Simulation summary

tetragonal titanium nickelide (#129), +3% isotropic strain within the (001) plane by GGA-PBEsol -> strain perpendicular to the (001) plane -2.652 %
trigonal AlKTe₂ (#156), lattice fixed to that of AgAlTe₂ by GGA-PBEsol (remark: doubtful) -> density of states N(E) averaged over approximately E_F ± 0.2 eV 0.161 states/eV per atom
orthorhombic Mn₂Ni₃Pt₃ (#47) by GGA-PBEsol -> volumetric mass density 14.25 g/cc, mean nearest-neighbor separation 2.572 Å, length of lattice vector a 3.656 Å, unit-cell parameter b 3.733 Å, c 7.441 Å, average distance from the Mn site to its 12 nearest neighbors 2.619 Å
tetragonal Bi₂ClLuO₄ (#123) by GGA-PBEsol -> K_0 79 GPa
trigonal ordered MoSe₁.₅Te₀.₅ (#156) by r²SCAN+rVV10 -> hole effective mass (harmonic mean over directions) 1.161 m_0
tetragonal HfO₄V (#115) by GGA-PBEsol (remark: without LO-TO splitting) -> ω_max(Γ) 700 1/cm
Al2O3 (Pna21) by r²SCAN -> length of lattice vector a 4.836 Å, unit-cell parameter b 8.312 Å, c 8.936 Å, volumetric mass density 3.771 g/cc, mean nearest-neighbor separation 1.797 Å [experiment: a = 4.844, b = 8.33, c = 8.955 Å (diffraction, on the paper's own axes), density = 3.72 g/cm³ (κ)]
spinel iron thiochromite (#227) by GGA-PBE (remark: not the ground state) -> magnetization M 1.40 μB/atom [experiment: net moment = 0.269 μB/atom (at 4.2 K, by magnetometry, on a single crystal)]
hexagonal CuN₂Si (#187) by LDA -> lowest q = 0 optical phonon frequency ν_opt (minus sign if imaginary) -238.8 1/cm
ordered TiSe₀.₂₅S₁.₇₅, ultrathin sheet, uniaxial strain of -1.5% parallel to the shortest primitive vector by GGA-PBEsol -> separation of the outermost nuclei along the surface normal 3.066 Å
monoclinic AlAsGa₃P₃ (#8), +3% isotropic strain within the (001) plane by GGA-PBE -> length of lattice vector a 13.44 Å, unit-cell parameter b 4.053 Å, c 6.706 Å, volumetric mass density 3.748 g/cc, mean nearest-neighbor separation 2.416 Å, minimum first-shell coordination distance d_min of P 2.384 Å
tetragonal scheelite BiVO4 (I41/a), -0.75% uniaxial strain along [110] by SevenNet-l3i5 (machine-learned potential) -> energy relative to the unstrained structure 0.310 meV per atom, longitudinal stress in uniaxial tension (+) or compression (−) -0.995 GPa
WMoN2 (Pmm2) by PET-OMat-S (machine-learned potential) -> volume 10.3 Å^3/atom
rhombohedral Cl₃I₃Rb₂Te (#160) by r²SCAN -> effective mass of electrons 0.46 m_0
tetragonal AuNaSe (#129) by GGA-PBEsol -> lowest q = 0 optical phonon frequency ν_opt (minus sign if imaginary) -91.79 1/cm
trigonal Al₆AsP₅ (#156), pressure: 1 GPa by rSCAN -> hole effective mass (harmonic mean over directions) 0.410 m_0